DFT results

r2SCAN+D3(BJ) run on As2 O8 Sc1 Y1 (space group I-4m2) finished: calculated largest gap near EF = 4.698 eV, calculated HOMO-LUMO gap = 4.698 eV
HISS run on As2 O3 (space group C2) finished: calculated largest gap near EF = 5.115 eV, calculated HOMO-LUMO gap = 5.115 eV; vs measured: As2 O3 (phase not stated): band gap 4.0 eV
r2SCAN meta-GGA run on Cd1 O6 Sb2 (space group P-31m), neutral V_O, 27-atom cell finished: calculated largest gap near EF = 1.659 eV, calculated HOMO-LUMO gap = 1.659 eV; vs measured: undoped Cd1 O6 Sb2 (P-31m): band gap 3.48 eV (powder, diffuse reflectance)
HSE06 hybrid DFT run on Ba1 Si1 Sr1 (space group Pnma) finished: calculated largest gap near EF = 0.355 eV, calculated HOMO-LUMO gap = 0.355 eV